Computed values

Formula & Space group & System & Theory & Result & lab value \\
\hline
ordered Mg0.5Cd0.5S0.25Te0.75 & C2, monoclinic & selenium-for-tellurium substitution (site 2 of 2), substituted fraction x = 1/12 & HSE06 & computed largest spacing between adjacent energy levels near the Fermi level 2.236 eV; computed energy gap between occupied and unoccupied states 2.236 eV & - \\
Mg3V2O8 & R-3m & P substituting for O (3-fold site), 1 in 32 & LDA & net spin magnetic moment per cell 1 μB; maximum atom-resolved spin moment 0.588 μB & - \\
In5P4Sb & Cm & (010) surface, 8.5 Å film & r2SCAN & computed Eg^dir 1.487 eV & - \\
CaHI & P4/nmm & - & HSE06+D3 & volume per atom 24 Å^3/atom & volume 24.70 Å³/atom (diffraction) \\